| crystal | symmetry | system | method | remark | calculated band gap [eV] | lab value |
|---|---|---|---|---|---|---|
| Pd3Nb2Se8 | Pbam | P = 6 GPa | HSE06@PBE | doubtful: the step to a band edge, which was taken from another method's bands, may not hold here | 0.70 | - |
| Mo3P | I-42m | biaxially strained by -3.6% in the (001) plane | r²SCAN | - | 0.00 | unstrained Mo3P (I-42m): band gap 0 eV (a metal, no gap) |
| VSeO5 | Pnma | - | WC | - | 0.00 | - |
| cubic Si3N4 | - | - | HSE06@PBE | - | 4.75 | band gap 4.8 eV (c (cubic)) |
| ScInGa2O6 | R3 | - | HSE06 | - | 4.50 | - |
| Fe2CoPd | P4/mmm | +1.6% axial strain in the [100] direction | RPBE | - | 0.00 | - |
| CdZnS2 | P3m1 | biaxially strained by +4.5% in the (11-20) plane | HSE06@PBE | - | 1.87 | - |
| Sn2ZrTiO6 | Pmm2 | +3% axial strain in the [001] direction | HSE03 | doubtful: the step to a band edge, which was taken from another method's bands, may not hold here | 2.62 | - |
| Zn2SeTe | P3m1 | - | HSEsol | - | 1.26 | ZnSe0.5Te0.5 (alloy, F-43m): band gap 2.3 eV |
| β-quartz GeO2 | - | P = 12 GPa | GLLB-SC | - | 6.44 | GeO2 (rutile, P42/mnm) at ambient pressure: band gap 4.68 eV (10 K, optical absorption) |
| GaAlPSb | R3m | - | rev-vdW-DF2 | - | 0.00 | - |
| In3GaSe4 | P3m1 | +0.75% axial strain in the [1-100] direction | HSE06@PBE | - | 0.90 | - |